Computed values

crystal, symmetry, case, method, remark, result, experiment
Be4SO3, "Amm2, #38", -, DFT (r2SCAN), -, volume 8.9 Å³ per atom, -
Pb8SSe6Te, Cmmm, -, DFT (r2SCAN), -, volume 29.7 Å³ per atom, -
Cd3HgTe4, "R3m, #160", uniaxial strain ε = +2.25% along [1-100], Stillinger-Weber (force field), -, "energy relative to the unstrained cell 2.670 meV/atom; uniaxial stress, positive in tension 1.132 GPa", -
kesterite Cu2ZnSnSe4, I-4, -1% uniaxial strain along [001], PBEsol+D3(BJ), -, calculated band gap 0.00 eV, "unstrained Cu2ZnSnSe4 (kesterite, I-4): band gap 1.0 eV (approximate value)"
BeMg3Te4, "Cm, #8", -, PET-OMAD-S (machine-learned potential), -, volume 30.2 Å³ per atom, -
KNaLi2Se2, "P4mm, #99", -, hybrid DFT (HSE06), -, energy of formation -1.30 eV per atom, -
GaAlBi2, "I-42d, #122", -, DFT (LDA), doubtful: it includes the strain energy of another functional's geometry, energy of formation 0.05 eV per atom, -
HfZrSn2Te8, "I-4m2, #119", -, hybrid DFT (HSE06), -, energy of formation -0.39 eV per atom, -
Pb2ZnSnTe4, P4mm, -, PET-OMat-S (machine-learned potential), -, volume 32.5 Å³ per atom, -
hexagonal Pd2Ge, P-62m, +3% biaxial strain in the (0001) plane, DFT-PBEsol, -, lowest optical phonon at the zone centre (negative if imaginary) 65.85 cm⁻¹, -
ZnTi, "P4/nmm, #129", -, mBEEF, -, density of states within about 0.2 eV of the Fermi level 0.832 states/eV per atom; mean Fermi velocity 2.732 10⁵ m/s, -
Mg2HfZr7Zn2, "I4mm, #107", "+3% strain along [001], no Poisson relaxation", DFT (r2SCAN), -, lowest optical phonon at the zone centre (negative if imaginary) 72.83 cm⁻¹, -
Ba2Ag2S2Se, C2/m, "+3% biaxial strain in the (001) plane, other dimensions held", SevenNet-l3i5 (machine-learned potential), without LO-TO splitting, top optical phonon 179 cm⁻¹, -
IrNi, "P4/mmm, #123", -, DFT-PBEsol, -, lattice constant a 2.636 Å; lattice constant c 3.539 Å; density 16.95 g/cm³; mean distance to the nearest neighbour 2.570 Å, -
YNbN2, "R-3m, #166", -, DFT (r2SCAN), -, calculated band gap 0.00 eV, -
GaB5P6, "P31m, #157", -, DFT (r2SCAN), -, mean electron mass 0.30 electron masses, -
MgCdSn2O6, "Pm, #6", -, MACE-MPA-0 (machine-learned potential), -, shear modulus (Hill average) 34.53 GPa; Young's modulus (Hill average) 92.93 GPa; highest zone-centre vibration of the computed cell 641.5 cm⁻¹; energy of mixing from CdSnO3 and MgSnO3 in the P21/m structure 16.17 meV/atom; Poisson's ratio (Hill average) 0.346; longitudinal speed of sound in a polycrystal 5.236 km/s, -
CaMgZnAl, F-43m, at 1.5 GPa, OFR2, -, density of states within about 0.2 eV of the Fermi level 0.288 states/eV per atom; mean Fermi velocity 9.508 10⁵ m/s, -
RbMgSbI6, "P312, #149", under 2 GPa pressure, PET-OMAD-S (machine-learned potential), without LO-TO splitting, top optical phonon 237 cm⁻¹, -
Mn3Pb, "P63/mmc, #194", -, WC, -, density of states within about 0.2 eV of the Fermi level 1.029 states/eV per atom; spin polarisation near the Fermi level -45.97 %; largest spin moment on one atom 3.405 μB, -
β-strontium cyanamide, -, under 8 GPa pressure, DFT-PBEsol, -, lattice constant a 3.755 Å; lattice constant c 14.96 Å; density 3.481 g/cm³; mean distance to the nearest neighbour 1.549 Å; shortest distance from N to its first shell of neighbours 1.229 Å; longest distance from N to its first shell of neighbours 1.229 Å, "SrCN2 (R-3m) at ambient pressure: a = 3.973, c = 15.028 Å (293 K, diffraction)"
TiSiC2, "R3m, #160", -, DFT-PBEsol, without LO-TO splitting, top optical phonon 810 cm⁻¹, -
PtAg3, Pm-3m, +1% uniaxial strain along [001], WC, without LO-TO splitting, top optical phonon 193 cm⁻¹, -
KSePS, "Cc, #9", -, AM05, -, energy of formation -0.61 eV per atom, -